trigonal Ga₄Al₂Sb₃P₃ in P3m1, no. 156 was studied in HSE06, where its volume per atom equals 25 Å³/atom. Within r²SCAN, orthorhombic Sn₅PbS₂Se₂Te₂ in Amm2, no. 38 (remark: doubtful: the gap is so narrow that the bands may be inverted) is found to have a hole conductivity effective mass (directional harmonic mean) of 0.168 m_e. WTiC2 in P-6 was studied in PBEsol, where its C33 equals 529.1 GPa, its C44 equals 107.3 GPa, its Hill-averaged Poisson ratio equals 0.388, its longitudinal acoustic velocity (polycrystalline average) equals 6.147 km s⁻¹, its aggregate shear-wave velocity VS equals 2.630 km s⁻¹ and its Debye temperature derived from elastic moduli equals 397.9 K. Within HSE03, tetragonal Ir₂CdAl in P4/mmm, no. 123 is found to have an average DOS within approximately ±0.2 eV of the Fermi level of 0.234 states/eV per atom, an average Fermi velocity of 9.536 10⁵ m/s, a Voigt–Reuss–Hill shear modulus of 97.42 GPa, an isotropic Young's modulus in the Voigt–Reuss–Hill (VRH) scheme of 252.0 GPa, a C11 of 333.9 GPa and a C12 of 133.5 GPa. Within CAM-B3LYP, Cd4ZnS5 in I-4m2 is found to have a volume per atom of 24 Å³/atom. CdHg2In3Sb3O3 in Cm was studied in HSE06, where its calculated band gap equals 0.7 eV. Within MACE-MPA-0 (machine-learned potential), tetragonal NiAg₂Si in I4/mmm, no. 139 is found to have a C11 of 134.0 GPa, a C12 of 153.0 GPa, a C13 of 85.13 GPa, a C33 of 122.8 GPa and a C44 of 30.33 GPa. Within r²SCAN, Ga4NAs3 in Amm2 is found to have a lowest ω_opt(Γ) (< 0 if imaginary) of 59.75 cm⁻¹. trigonal MgZn₅S₃Se₃ in P3m1, no. 156 was studied in PET-OMat-S (machine-learned potential), where its E_form equals -0.9 eV per atom. Within PBEsol, Si4Ge3C in P-43m is found to have a calculated band gap of 0.0 eV. monoclinic Pt₂AgAu in P2/m, no. 10 (+2% biaxial strain in the (001) plane, other dimensions held) was studied in EAM (force field) (remark: without LO-TO splitting), where its maximum zone-center phonon frequency (no LO-TO splitting) equals 173 cm⁻¹. Within HSE06, antiperovskite Co₃CuN is found to have an average DOS within approximately ±0.2 eV of the Fermi level of 0.135 states/eV per atom, a spin polarization ratio near the Fermi energy of -35.26 % and a maximum site-projected spin moment of 1.902 μB. cubic TaCoCu₄ in F4̄3m, no. 216 was studied in PBEsol+SOC, where its average DOS within approximately ±0.2 eV of the Fermi level equals 0.395 states/eV per atom. Within HSE06, MgHgSn2As4 in I-4 is found to have a calculated band gap of 0.4 eV. Within DD-PBE0, rhombohedral potassium hexafluorotantalate in R3̄, no. 148 is found to have a calculated smallest direct gap of 13.80 eV. In2CuO4 in P4/ncc was studied in PBEsol (remark: not the ground state), where its volume per atom equals 12 Å³/atom. As measured, In2CuO4 (I4/mmm) has a volume of 13.51 Å³/atom (diffraction).